Simulation summary

Formula & Space group & Case & Method & Remark & Result & experiment \\
\hline
Ag$_{2}$Cu$_{3}$NiSn$_{2}$ & Pm & - & r2SCAN & - & volume 15 Å³/atom & - \\
Mo$_{2}$RuTaW$_{2}$ & I4/mmm & at the lattice parameters of TaTiW$_{2}$Mo$_{2}$ & PBEsol & - & theoretical band gap 0.0 eV & - \\
AlNb$_{2}$O$_{8}$V & Cm & AFM, alternating (010) planes & r2SCAN & - & net moment 0.0 μB/atom & - \\
Ca$_{5}$Pt$_{4}$ & C2/m & (001) biaxial strain, ε = +0.75% & r2SCAN-L & doubtful: the k-mesh, or the interpolation on it, may be too coarse & density of states within about 0.2 eV of the Fermi level 0.275 states/eV per atom & - \\
CoFe & Pnma & at the lattice parameters of TiCo & HSE06 & - & theoretical band gap 0.0 eV & unstrained CoFe (phase not stated): band gap 0 eV (metallic, no gap) \\
stannite Cu$_{2}$MnS$_{4}$Sn & I$\bar{4}$2m & - & WC & - & net moment 0.6 μB/atom & saturation moment per atom 0.5875 μB (in a saturating field, 1.4 K, vibrating-sample magnetometry) \\
Fe$_{4}$TiZn & F$\bar{4}$3m & - & PET-OMat-S (machine-learned potential) & - & bulk modulus 145 GPa & - \\
BeCd$_{3}$S$_{4}$ & I$\bar{4}$2m & - & mBJ & - & theoretical smallest direct gap 3.032 eV & - \\
AlHf$_{2}$MgNi$_{4}$ & P$\bar{3}$1m & - & GAM & - & density of states within about 0.4 eV of the Fermi level 0.683 states/eV per atom & - \\
Au$_{2}$Na$_{2}$PRb$_{2}$Sb & Pm & - & B1WC & - & onset of strong absorption (10 per μm) 1.949 eV; reflectance at 589 nm 33.96 %; refractive index at 589 nm 3.656; extinction coefficient at 589 nm 0.682; refractive index at 193 nm 1.149; extinction coefficient at 193 nm 1.576 & - \\
Bi$_{2}$Se$_{6}$Sn$_{3}$ & P$\bar{3}$1m & - & SOGGA & - & theoretical band gap 0.0 eV & - \\
As$_{3}$B$_{2}$In$_{2}$Sb & Fmm2 & - & r2SCAN & - & lattice constant a 7.637 Å; lattice constant b 7.722 Å; lattice constant c 11.75 Å; density 5.728 g/cm³; mean distance to the nearest neighbour 2.303 Å & - \\
CHgN$_{2}$ & P2$_{1}$/c & at a pressure of 2 GPa & rev-vdW-DF2 & - & theoretical band gap 1.8 eV & - \\
SrCu2GeSb2 & P-3m1 & - & LDA & - & volume 21 Å³/atom & - \\
AuCl$_{3}$ & P2$_{1}$/c & (001) biaxial strain, ε = +0.5% & LDA & - & mean electron mass 2.41 m_e & - \\
C$_{16}$H$_{11}$IS & P1 & - & DD-r2SCANH & - & theoretical smallest direct gap 3.297 eV & - \\
BiCsHIn & P3m1 & - & HSE06 & - & median energy of the optical transitions 3.385 eV & - \\
Ti3S4Te2 & P3m1 & - & HSE06+D3(BJ) & - & theoretical band gap 0.0 eV & - \\
Ba$_{2}$CaTe$_{3}$ & P$\bar{3}$m1 & - & vdW-DF-cx & - & volume 39 Å³/atom & - \\
Cu$_{5}$InZn$_{4}$ & P4/mmm & - & LDA & doubtful: it includes the strain energy of another functional's geometry & energy of formation -0.1 eV/atom & - \\
W3RuS4 & P-1 & - & r2SCAN & - & energy of formation -0.4 eV/atom & - \\
S$_{4}$Te$_{2}$Zr$_{3}$ & P3m1 & - & HSE06+D3(BJ) & doubtful: it includes the strain energy of another functional's geometry & energy of formation -1.5 eV/atom & - \\
Cu$_{2}$SiTe$_{4}$Zn & Aem2 & - & r2SCAN & - & volume 27 Å³/atom & - \\
Ga$_{2}$LaSb & P4/mmm & - & SevenNet-l3i5 (machine-learned potential) & - & volume 25 Å³/atom & - \\